Calculated properties

PBEsol gives AlCuGa₄Te₈ [No. 111] a formation energy of -0.28 eV per atom.
PBEsol predicts that CaGa₂P₄Sr₂ [No. 1] (uniaxial [100] strain of +1.5%, laterally clamped) has an electron effective mass of 0.39 electron masses.
rMGGAC gives AgB₂LiS₄ [No. 82] a theoretical band gap of 2.58 eV.
MS2 gives KHfS2 [R-3m] a theoretical band gap of 0.00 eV.
SevenNet-0 (machine-learned potential) predicts that BaO₆Ti₂Zr [No. 123] (remark: without LO-TO splitting) has a highest zone-center phonon of 766 cm⁻¹.
PBEsol gives Ge₂Ni₂TiZr [No. 31] (in the unit cell of HfZrNi₂Ge₂) (remark: doubtful: the average over energy may be far from the value at the Fermi level itself, and can even change the other way) a density of states within about 0.4 eV of the Fermi level of 0.554 states/eV per atom.
r2SCAN predicts that cinnabar HgTe (ε_[0001] = -1.2%, uniaxial) has a volume of 32.6 Å³ per atom. Experimentally, unstrained HgTe (F-43m) has a volume of 34.01 Å³/atom (diffraction).
HSE06 predicts that GaRh₂SiY [No. 129] has a lowest optical phonon at the zone centre (negative if imaginary) of 71.99 cm⁻¹.